DFT results

## Sc$_2$GaAl$_2$N$_5$ (R$\bar{3}$m)
PET-MAD-S 1.6+D3(BJ) (machine-learned potential) results
mean atomic volume: 9.5 Å³ per atom

## HfMoPb2S4 (P-6m2), +1.5% uniaxial strain along [1-100]
rev-vdW-DF2 results
average strain perpendicular to the loading direction: -0.403 %

## MgAg$_2$ (Cmcm), at 8 GPa
DFT-PBEsol results
lattice constant a: 8.581 angstrom
lattice parameter b: 4.806 angstrom
lattice parameter c: 4.645 angstrom
density ρ: 8.323 g/cm3
⟨d$_{NN}$⟩: 2.752 angstrom
minimum first-shell distance around Mg: 2.752 angstrom

## CsRbMg$_2$F$_6$ (P$\bar{6}$m2)
DFT (LDA) results
electron band mass: 0.47 mₑ

## CrN (P$\bar{6}$m2), on the lattice of WN
WC results
net magnetization: 0.39 μ_B/atom

## Al2GaInO6 (R3)
MACE-MPA-0+D3(BJ) (machine-learned potential) results
modulus of rigidity (Hill average): 100.9 GPa
polycrystalline Young's modulus (Hill): 260.3 GPa
single-crystal elastic constant C11: 373.6 GPa
single-crystal elastic constant C12: 163.7 GPa
single-crystal elastic constant C13: 118.4 GPa
single-crystal elastic constant C33: 325.1 GPa

## TiVO$_4$ (Pmmm), -1.5% biaxial strain in the (001) plane, other dimensions held
DFT-PBEsol results
mean density of states in a window of roughly ±0.4 eV centred on E$_F$: 0.387 states/eV per atom
spin polarisation of the electronic states near the Fermi level: 82.20 %
largest single-site spin moment (m$_{max}$): 0.973 Bohr magnetons

## In$_2$GaN$_3$ (P3m1)
PET-OMat-S (machine-learned potential) results
mean atomic volume: 14.6 Å³ per atom

## Ga (Cmce), at 4 GPa
PET-OMat-S (machine-learned potential) results
lowest Γ-point phonon frequency excluding acoustic modes (imaginary reported as negative): 73.32 cm⁻¹

## AlB$_7$N$_6$As$_2$ (Pm)
optB88-vdW results
computed band gap: 0.00 eV

## Na4AgTl3 (P-4m2)
PET-OMAD-S (machine-learned potential) results
modulus of rigidity (Hill average): 9.93 GPa
polycrystalline Young's modulus (Hill): 26.26 GPa
single-crystal elastic constant C11: 44.75 GPa
single-crystal elastic constant C12: 6.72 GPa
single-crystal elastic constant C13: 22.71 GPa
single-crystal elastic constant C33: 28.44 GPa

## Li2ZrMoO4 (P-6m2)
MACE-MPA-0 (machine-learned potential) results
mean atomic volume: 10.8 Å³ per atom

## tetragonal HfO$_2$, +3% biaxial strain in the (110) plane, other dimensions held
revPBE results
computed E$_g$ (direct): 4.512 eV
measured: unstrained HfO2 (monoclinic, P21/c): smallest direct gap = 5.61 eV (powder, 300 K, diffuse reflectance)

## ZrSi$_4$C$_5$ (R3m)
DFT-PBE results
electron band mass: 0.31 mₑ

## anatase TiO$_2$ (I4$_1$/amd)
DFT-PBEsol results
lowest Γ-point phonon frequency excluding acoustic modes (imaginary reported as negative): 140.1 cm⁻¹
orientationally averaged electronic relative permittivity ε$_r$,∞: 6.716
n$_{avg}$ (long-wavelength limit, mean over directions): 2.591
optical anisotropy Δn (n$_e$ − n$_o$): -0.113
measured: electronic permittivity = 6.25 (anatase, single crystal, from square of refractive index), refractive index = 2.52 (anatase, mean index), size of the birefringence = 0.073 (anatase, at 589 nm)

## Ba$_3$Pb$_2$ (P4$_3$2$_1$2)
DFT-PBEsol results
computed band gap: 0.43 eV

## Mg$_2$VO$_4$ (Fd$\bar{3}$m), +3.6% shear strain between [001] and [110]
DFT (LDA) results
net magnetization: 0.14 μ_B/atom

## TlGaSSe (P$\bar{6}$m2)
rVV10 results
remark: without LO-TO splitting
highest-frequency Γ mode without LO–TO splitting: 274 cm⁻¹

## TaNi$_2$ (I4/mmm), at 10 GPa
DFT-PBEsol results
relative volume variation: -3.822 %

## rutile-type ZrO$_2$, +2.4% biaxial strain in the (100) plane, other dimensions held
rigid-ion Morse (force field) results
strain energy per atom: 25.50 meV/atom
direction-averaged in-plane stress σ$_{ip}$ (positive for tension): 12.57 GPa

## GaAsP$_2$S$_6$ (R3), on the lattice of GaAsP2Se6
rVV10 results
⟨d$_{NN}$⟩: 2.251 angstrom
average distance from the S site to its first coordination shell: 2.082 angstrom

## LuInScAlO$_6$ (R3)
DFT-PBEsol results
electron band mass: 0.42 mₑ

## V$_3$NbC$_4$ (P4/mmm), on the lattice of Ta3NbC4
DFT-PBE results
⟨d$_{NN}$⟩: 2.139 angstrom
⟨d⟩ from the V site to its 6 NNs: 2.230 angstrom

## Hf$_3$ZrS$_8$ (P$\bar{3}$m1), on the lattice of Hf3TiS8
rev-vdW-DF2 results
electron band mass: 0.61 mₑ

## NiSi2 (Fm-3m)
revPBE results
bulk modulus B: 145 GPa

## SnGeSi$_4$N$_8$ (R3m)
WC results
remark: doubtful: it includes the strain energy of another functional's geometry
ΔH$_f$: -0.64 eV atom⁻¹

## CoZnOTe (R3m), +1% biaxial strain in the (0001) plane
DFT (r2SCAN) results
mean density of states in a window of roughly ±0.2 eV centred on E$_F$: 0.430 states/eV per atom
avg. Fermi velocity v$_F$: 2.640 10⁵ m/s

## TaWC (P3m1), on the lattice of TaNbC
DFT (r2SCAN) results
mean density of states in a window of roughly ±0.2 eV centred on E$_F$: 0.359 states/eV per atom
avg. Fermi velocity v$_F$: 6.520 10⁵ m/s

## TlInCr$_4$O$_9$ (C2/m)
PBE+U results
ΔH$_f$: -1.85 eV atom⁻¹

## MnB$_2$ (P6/mmm), +0.75% biaxial strain in the (0001) plane
PET-OMat-S (machine-learned potential) results
strain energy per atom: 1.943 meV/atom
direction-averaged in-plane stress σ$_{ip}$ (positive for tension): 5.490 GPa

## ScSbSe$_3$, 2D form
DFT (r2SCAN) results
IP: 5.64 eV

## K2Na2OI2 (I4/mmm)
HSE06@PBE results
computed E$_g$ (direct): 2.984 eV